r2SCAN predicts that Y2MgCu4Ge4 [Immm] has a volume of 17 Å³/atom.
r²SCAN+U gives perovskite-type CdVO3 a volume of 11 Å³/atom.
r2SCAN gives BaMgGe [P4/nmm] a volume of 29 Å³/atom. As measured, BaMgGe (P4/nmm) has a volume of 28.42 Å³/atom (diffraction).
PBEsol predicts that alpha-Zr5Si4 has a volume of 18 Å³/atom.
r2SCAN predicts that ZrRhSi2 [Pnma] has a volume of 15 Å³/atom.
r2SCAN predicts that La17Sn6VO36 [P1] has a volume of 17 Å³/atom.
r²SCAN+rVV10 predicts that Sc2TcAg [P4/mmm] has a volume of 18 Å³/atom.
r²SCAN+rVV10 gives KAgTe [P4/nmm] a volume of 30 Å³/atom.
r2SCAN predicts that Ta2WBe2 [P4/mbm] has a volume of 13 Å³/atom.
r2SCAN predicts that Ti36In18CN17 [P-3m1] (nonmagnetic calculation) has a volume of 14 Å³/atom.
r2SCAN gives YNi4As [Cmmm] a volume of 14 Å³/atom.
r2SCAN predicts that Nb7Pt [R-3m] has a volume of 18 Å³/atom.
HSE06 gives La11LuIn20O48 [F222] a volume of 15 Å³/atom.
r²SCAN+rVV10 gives HfSnO3 [R-3] a volume of 17 Å³/atom.
r2SCAN gives ZrNbO4F [Cc] a volume of 13 Å³/atom.
r2SCAN gives Mg7Zn56GeO64 [Cm] a volume of 12 Å³/atom.